First-principles data

crystal, space group, system, theory, remark, result, measured
MgSnAs2, R3m, "uniaxial strain ∥ [0001]: +3%, transverse dimensions constant", PBE, -, strain energy 5.433 meV/atom; axial stress under uniaxial loading (tensile positive) 1.976 GPa, -
SnGeO2S2, Cmmm, at the lattice parameters of PbGeO2S2, PBE+D3, -, D(E) averaged from about 0.2 eV below to about 0.2 eV above E_F 0.416 states/eV per atom, -
ZrVSi2, Pmc21, -, PBE, -, ρ 5.247 g/cm³; mean nearest-neighbour distance 2.511 Å; lattice parameter a 3.715 Å; lattice parameter b 5.087 Å; c-axis lattice parameter 6.643 Å; avg. NN distance at the V site (7 neighbors) 2.667 Å, -
NiRu, P4/mmm, on the lattice of NiFe, LDA, -, magnetization M 0.0 μB per atom, -
PdSe, Fm-3m, -, PBE, -, average volume per atom 18 Å^3/atom, "PdSe (P42/mbc): volume 19.50 Å³/atom (153 K, diffraction)"
InGaS2, R3m, -, PET-OMat-S+D3(BJ) (machine-learned potential), without LO-TO splitting, highest phonon wavenumber at q = 0 (without LO–TO splitting) 319 1/cm, -
β-H2CdO2, -, "under biaxial strain of -2.4% in the (0001) plane, other dimensions fixed", PBE+D3(BJ), -, ε(0) 8, -
SnCuPF, P4/mmm, +4.5% shear deformation between [001] and [100], PBE, -, D(E) averaged from about 0.2 eV below to about 0.2 eV above E_F 0.151 states/eV per atom; average v_F 11.76 10⁵ m/s; strain energy 2.339 meV/atom; tangential stress 0.932 GPa, -
tetragonal PbTiO3, P4mm, -, B3LYP, -, calculated direct band gap 3.806 eV, -
YLuO3, P3m1, "uniaxial strain ∥ [0001]: +2.4%, transverse dimensions constant", GW (G0W0 from PBE), doubtful: the result may have an error that comes from the set-up or the analysis, calculated direct band gap 4.438 eV, -
Cu2ClI, Amm2, -, LDA, -, calculated band gap E_g 0.0 eV, -
Ga4As3Sb, Amm2, -, PBE, -, mean nearest-neighbour distance 2.521 Å; lattice parameter a 4.161 Å; lattice parameter b 8.328 Å; c-axis lattice parameter 11.77 Å; avg. NN distance at the Ga site (4 neighbors) 2.549 Å, -